Simulation summary

AgBiSiSe4 [I-4, No. 82] by PET-OMAD-S (machine-learned potential) -> mean atomic volume 26.4 Å^3/atom
Cu3VSe2Te2 [Cmm2, No. 35], ordered, space group Cmm2 by HSE -> mean atomic volume 24.6 Å^3/atom
SiNH6F [R3m, No. 160], under 1 GPa by HSE06+D3 -> mean atomic volume 9.7 Å^3/atom
Rh [Fm-3m] by AM05 -> mean atomic volume 13.4 Å^3/atom; vs experimental value: volume 13.75 Å³/atom (diffraction)
TiWAl10 [P312, No. 149], +1% (0001) biaxial strain by GGA-PBEsol -> mean atomic volume 15.8 Å^3/atom
Co2Cu [P2/m, No. 10] by GGA-PBEsol -> mean atomic volume 10.7 Å^3/atom
Eu2H3Cl [P-3m1, No. 164], +0.8% (0001) biaxial strain by GAM -> mean atomic volume 17.8 Å^3/atom
C14H24Ge2 [C2/m, No. 12], under 2 GPa by r2SCAN+D3(BJ) (remark: doubtful: the cell isn't fully relaxed) -> mean atomic volume 8.6 Å^3/atom
V6CoSi7 [P4/mmm, No. 123] by HSE -> mean atomic volume 12.1 Å^3/atom
MnO2 [Pnnm], +0.5% biaxial strain in the (001) plane by GGA-PBEsol -> mean atomic volume 9.1 Å^3/atom; vs experimental value: unstrained MnO2 (P42/mnm): volume 9.26 Å³/atom (diffraction)
WPO4F [C2/c, No. 15], +1% (001) biaxial strain by PET-OMat-S (machine-learned potential) -> mean atomic volume 14.5 Å^3/atom
BaSrAu3Pb4As [Pmm2, No. 25] by MS-PBEl -> mean atomic volume 28.4 Å^3/atom
V10MnCuSi4 [I-42m, No. 121], under 20 GPa by BEEF-vdW -> mean atomic volume 11.7 Å^3/atom
Ba2Au3P3 [Immm, No. 71] by MACE-MPA-0 (machine-learned potential) -> mean atomic volume 23.3 Å^3/atom
SiH2Br2 [C2/c, No. 15], under 2 GPa by rVV10 -> mean atomic volume 18.8 Å^3/atom
CaLa3Pt2Si2 [P-1, No. 2] by PET-MAD-S 1.6 (machine-learned potential) -> mean atomic volume 25.3 Å^3/atom
Al3SbAs2 [P-3m1, No. 164] by LAK -> mean atomic volume 20.4 Å^3/atom
TiTa2Ge6 [C222, No. 21], uniaxial [001] strain of +1.6% by r²SCAN -> mean atomic volume 16.1 Å^3/atom
AuTlI4 [C2/m, No. 12], under 0.5 GPa by PET-MAD-S 1.6 (machine-learned potential) -> mean atomic volume 39.7 Å^3/atom
GaB4P5 [R3m, No. 160] by GFN1-xTB (tight binding) -> mean atomic volume 13.9 Å^3/atom
Pb6SSe4Te [P3m1], -2.4% biaxial strain in the (0001) plane by N12 -> mean atomic volume 28.6 Å^3/atom
Lu4AsTe3 [Cmmm, No. 65] by r²SCAN -> mean atomic volume 26.5 Å^3/atom
Ga3NBi2 [P4/mmm, No. 123] by HSE -> mean atomic volume 20.5 Å^3/atom
C2Cl4N3P [Cmcm, No. 63], uniaxial [001] strain of -3% by rVV10 -> mean atomic volume 18.5 Å^3/atom